Simulation summary

According to HSE12s, MgHgMn2Te4 [R3m] (remark: not the ground state) has a magnetic moment of 1.25 Bohr magnetons per atom.
According to TM, BaMnOsO6 [P312] (up-up-down spin configuration) has a magnetic moment of 0.11 Bohr magnetons per atom.
At the DFT (PBEsol) level, Co6Cu2FeNi [Amm2] (lattice fixed to that of Co6Pd2FeNi) shows a magnetic moment of 1.31 Bohr magnetons per atom.
According to DFT (PBEsol), YReNi4 [F-43m] has a magnetic moment of 0.54 Bohr magnetons per atom.
At the DFT (LDA) level, Mg2MnIBr5 [Cm] (FM) shows a magnetic moment of 0.56 Bohr magnetons per atom.
At the BEEF-vdW level, LuVPO [Pmma] (under biaxial strain of +2% in the (100) plane) shows a magnetic moment of 0.00 Bohr magnetons per atom.
According to DFT (r2SCAN), VSnS2Se2 [P-3m1] has a magnetic moment of 0.17 Bohr magnetons per atom.
According to TASK, Ba3SrRh2O9 [P-3m1] has a magnetic moment of 0.27 Bohr magnetons per atom.
At the r2SCAN-L level, MnCr2GeS6 [R3] (R3 order with 25% unlike pairs) shows a magnetic moment of 0.98 Bohr magnetons per atom.
At the SOGGA level, Mn2FeCoC4 [I-4] shows a magnetic moment of 0.12 Bohr magnetons per atom.
At the DFT (LDA) level, CoMn [P3m1] (-1.2% biaxial strain in the (10-10) plane) shows a magnetic moment of 0.32 Bohr magnetons per atom.
According to DFT (PBEsol), NiB2O4 [C2/c] (FM configuration) has a magnetic moment of 0.29 Bohr magnetons per atom.
According to hybrid DFT (HSE06), Sc5Co4Pb [P4/mmm] (remark: doubtful: it relaxed to a cell whose proportions differ from the given one's by over 8%) has a magnetic moment of 0.21 Bohr magnetons per atom.
At the rev-vdW-DF2 level, CrAg2 [I4/mmm] shows a magnetic moment of 0.00 Bohr magnetons per atom.
At the MS-PBEl level, Mn4Co2GaSi [P-4m2] (under biaxial strain of +2.4% in the (001) plane) (remark: doubtful) shows a magnetic moment of 0.62 Bohr magnetons per atom.
At the SCAN level, Mn6FeInO2 [Fm-3m] shows a magnetic moment of 2.49 Bohr magnetons per atom.
According to rMS-RPBEl, PdNi2 [P-3m1] (under biaxial strain of -0.75% in the (0001) plane) has a magnetic moment of 0.60 Bohr magnetons per atom.
According to rev-vdW-DF2, Hf3VS2Se6 [P3m1] has a magnetic moment of 0.09 Bohr magnetons per atom.
At the hybrid DFT (HSE06) level, super-tetragonal BiFeO3 (uniaxial strain ∥ [100]: +3%, transverse dimensions constant) shows a magnetic moment of 0.00 Bohr magnetons per atom. Experimentally, BiFeO3 (perovskite) has a saturation moment per atom of 0.01 μB (in a saturating field, 5 K, weak ferromagnetism of canted antiferromagnet, epitaxial film, SQUID magnetometry).
At the PBEsol+SOC level, NiAlCl6 [C2/m] shows a magnetic moment of 0.12 Bohr magnetons per atom.
According to DFT (PBEsol), VCo5Ga6 [Immm] has a magnetic moment of 0.25 Bohr magnetons per atom.
At the DFT (LDA) level, VW3Se6Te2 [P-6m2] shows a magnetic moment of 0.07 Bohr magnetons per atom.
According to OFR2, KLiVF6 [P312] has a magnetic moment of 0.11 Bohr magnetons per atom.
At the DFT (r2SCAN) level, CrHfF6 [I4/mmm] shows a magnetic moment of 0.50 Bohr magnetons per atom.
According to DFT (r2SCAN), BaLaFeRuO6 [P-42_1m] has a magnetic moment of 0.66 Bohr magnetons per atom.
According to DFT (PBEsol), Fe6AlGe [P-6m2] (spins alternating (0001) planes) has a magnetic moment of 0.00 Bohr magnetons per atom.
At the LDA (VWN) level, UCuP2 [I4/mmm] shows a magnetic moment of 0.37 Bohr magnetons per atom. As measured, UCuP2 (I4/mmm) has a saturation moment per atom of 0.245 μB (single crystal, magnetisation).
According to hybrid DFT (HSE06), LuMn2Sn2 [I4/mmm] (-4.5% biaxial strain in the (100) plane) (remark: not the ground state) has a magnetic moment of 0.00 Bohr magnetons per atom.
At the DFT (LDA) level, Y2MnZn4Ga3 [P-4m2] shows a magnetic moment of 0.33 Bohr magnetons per atom.
According to PBEsol+SOC, MnMgGe [I4mm] has a magnetic moment of 0.85 Bohr magnetons per atom.
At the mBJ level, CdMnSe2 [Cm] (under biaxial strain of -1.6% in the (001) plane) shows a magnetic moment of 0.00 Bohr magnetons per atom.
At the DFT (PBEsol) level, Rb3CrO4 [I-42m] (lattice fixed to that of K3CrO4) shows a magnetic moment of 0.12 Bohr magnetons per atom.